Simulation summary

We ran r²SCANh on beta-RuP4 (P-1) and found that its lattice constant a is 4.718 Å, its b-axis length is 7.151 Å, its cell parameter along the c axis is 7.525 Å, its unit-cell parameter α is 111.11 degrees, its unit cell parameter beta is 90.38 degrees and its interaxial angle gamma is 100.50 degrees. As measured, RuP4 (P-1) has a = 4.713 Å (diffraction, on the paper's own axes).

We ran r²SCAN0 on Nb5Ga3 (I4/mcm) and found that its lattice constant a is 10.291 Å and its cell parameter along the c axis is 5.021 Å. In experiments on it, a = 10.32, c = 5.06 Å (W5Si3 type).

We ran r²SCANh on CdCl2 (R-3m, No. 166) (geometry optimized at the r²SCAN+rVV10 level) and found that its calculated Eg^dir is 5.12 eV. In experiments on CdCl2 (R-3m), the band gap is 6.4 eV (single crystal, near-normal-incidence reflectance).

When corundum-type O3V2 is calculated with r²SCANh, the Debye temperature is 697 K. As measured, it has a Debye temperature of 621.3 K (α-Al2O3 type (trigonal), single crystal, 273 K, from elastic constants, from Hill average moduli, ultrasonic pulse).

We ran DFT-r2SCAN on P2Se5 (P21/c, No. 14) and found that its lattice constant a is 7.073 Å, its b-axis length is 21.166 Å, its cell parameter along the c axis is 5.976 Å and its unit cell parameter beta is 114.21 degrees.

We ran vdW-DF-cx on alpha-Mg2O4Si and found that its volume is 10.5 Å³/atom. Experimentally, it has a volume of 10.37 Å³/atom (diffraction).

When rhombohedral BiFeO3 (R3c) is calculated with r²SCAN+U, the formation energy from the elements is -1.53 eV per atom.

We ran PBE+D3 on CrGe2LiO6 pyroxene and found that its compression modulus is 105 GPa.

When delafossite CuFeO2 (R-3m) is calculated with PBE+U, the formation energy from the elements is -1.25 eV per atom. In the lab, it shows a formation enthalpy of -127.3 kcal/mol, or -1.38 eV/atom (single crystal, 298 K).

When zinc blende HgTe is calculated with r²SCAN+rVV10, the stiffness matrix element C33 is 52.8 GPa, the stiffness matrix element C44 is 19.9 GPa and the stiffness matrix element C66 is 19.9 GPa. As measured, it has a C44 of 20.4 GPa (single crystal, 290 K).

We ran evGW0 on β-Ga2Se3 (r²SCAN-relaxed geometry) and found that its calculated Eg^dir is 2.60 eV. In the lab, it shows a band gap of 1.98 eV (β, 300 K, electrical).

We ran RPBE on B2Co3Lu (P6/mmm, No. 191) and found that its lattice constant a is 4.985 Å and its cell parameter along the c axis is 3.034 Å. Experiment gives it a = 4.959, c = 3.035 Å (diffraction).

We ran revPBE+D3 on C15 Al2La and found that its lattice constant a is 7.997 Å. Experimentally, it has a = 8.13 Å (MgCu2 type).

When tetragonal H2Mg is calculated with r²SCAN+D4, the formation energy from the elements is -0.30 eV per atom. In experiments on H2Mg (P42/mnm), the formation enthalpy is -75.3 kJ/mol, or -0.26 eV/atom (rutile).

When alpha-alane (AlH3) is calculated with DFT-r2SCAN, the formation energy from the elements is -0.07 eV per atom. Experiment gives it a formation enthalpy of -11.4 kJ/mol (by calorimetry).

When HoMnO3 (P63cm) is calculated with B3LYP (remark: 4f levels left out), the calculated energy gap is 2.90 eV. In experiments on HoMnO3 (P63cm), the optical gap is 1.35 eV (powder, absorption edge).